We ran r²SCAN on tetragonal ordered Cd₀.₅Zn₀.₅Te (space group I-42d) (gap: HSE06, wavelength: 589, thickness: 500) and found that its computed Kane energy E_P of the lowest direct interband transition is 13.24 eV.

When an orthorhombic K₂TeOF₄(010) slab (space group Cmcm) is calculated with r2SCAN+rVV10, the ionization potential is 5.68 eV.

Experimentally, LaSi (Pnma) has a volume of 25.16 Å³/atom (diffraction). When FeB-type LaSi (space group Pnma) is calculated with r²SCAN, the volume is 25.9 Å³ per atom.

We ran vdW-DF-cx on SbPO4 (space group P21/m) and found that its net magnetization is 0.00 μB/atom.

When monoclinic Cs₂GeTe₃ (space group C2/m) is calculated with r2SCAN+rVV10, the heat of formation is -0.80 eV per atom.

When cubic ordered Hf₀.₀₆₂₅Ti₀.₉₃₇₅N (space group Im-3m) is calculated with r²SCAN, the heat of formation is -1.93 eV per atom.

When ZnAl2GeN4 (space group I-42m) (wavelength: 589) is calculated with HSE, the n(589 nm, HSE06) is 2.14 and the HSE06 birefringence at 589 nm is 0.008.

When rhombohedral SnSb₃ (space group R3m) is calculated with r2SCAN+rVV10, the net magnetization is 0.00 μB/atom.